Computed values

1. GaAsO$_4$ (space group I4$_1$/amd, no. 141): vdW-DF-cx atomic volume 10.8 Å^3/atom; vs measured: GaAsO4 (P3121): volume 13.61 Å³/atom (173 K, diffraction)
2. Nb$_8$Ga (space group Fmmm, no. 69): HSE06 hybrid DFT density of states within about 0.2 eV of the Fermi energy 0.692 states/eV per atom
3. CdMg$_3$S$_3$Se (space group R3m, no. 160): HSE06 hybrid DFT theoretical E$_g$ 3.26 eV
4. CsLiSe (space group P4/nmm, no. 129): DFT-LDA theoretical E$_g$ (direct) 2.431 eV
5. FeNiCo$_2$Ge$_8$ (space group Immm, no. 71): DFT (PBEsol) bulk modulus 119 GPa
6. FrAu$_3$S$_2$ (space group P$\bar{3}$m1, no. 164): r2SCAN meta-GGA atomic volume 30.9 Å^3/atom
7. hexagonal Sb$_2$Te, +2% (0001) biaxial strain: BEEF-vdW density of states within about 0.2 eV of the Fermi energy 0.049 states/eV per atom, energy difference ΔE with respect to the unstrained lattice 4.906 meV/atom, average in-plane stress (tensile positive) 1.178 GPa
8. BeCdSi2P4 (space group I-4): r2SCAN meta-GGA cell length a 5.375 Å, lattice constant c 10.46 Å, density ρ 3.313 g/cm³, mean NN distance 2.271 Å
9. hexagonal CdTe: DFT-LDA (remark: without LO-TO splitting) maximum zone-center phonon frequency (no LO-TO splitting) 152 1/cm; vs measured: CdTe (F-43m): highest zone-centre phonon 141 cm⁻¹ (Raman scattering)
10. SnSiGe$_2$ (space group R3m, no. 160), +3% (0001) biaxial strain: GFN1-xTB (tight binding) energy difference ΔE with respect to the unstrained lattice 15.84 meV/atom, average in-plane stress (tensile positive) 3.170 GPa
11. C38-type MnAlGe, at 15 gigapascals: HSE06 hybrid DFT theoretical E$_g$ 0.00 eV; vs measured: MnAlGe (P4/nmm) at ambient pressure: band gap 0 eV (metallic, no gap)
12. Rh$_2$Cd$_3$AuZn$_6$ (space group I4mm, no. 107): r2SCAN meta-GGA (remark: doubtful: the cell and its end members may not have kept one structure) E$_{mix}$ (ref. RhAu$_2$Zn$_3$ and RhCd$_2$Zn$_3$, both P4/mmm) -11.67 meV/atom
13. MgCuIn (space group F$\bar{4}$3m, no. 216): DFT-LDA (remark: without LO-TO splitting) maximum zone-center phonon frequency (no LO-TO splitting) 231 1/cm
14. YSc2In3 (space group P4/mmm): DFT (PBEsol) (remark: without LO-TO splitting) maximum zone-center phonon frequency (no LO-TO splitting) 203 1/cm
15. CdSb$_2$ (space group I4$_1$22, no. 98), -1.5% (110) biaxial strain: SG4 density of states within about 0.2 eV of the Fermi energy 0.101 states/eV per atom, energy difference ΔE with respect to the unstrained lattice 3.876 meV/atom, average in-plane stress (tensile positive) -1.323 GPa
16. AgFeSb (space group P4/nmm): r2SCAN meta-GGA formation energy from the elements 0.15 eV/atom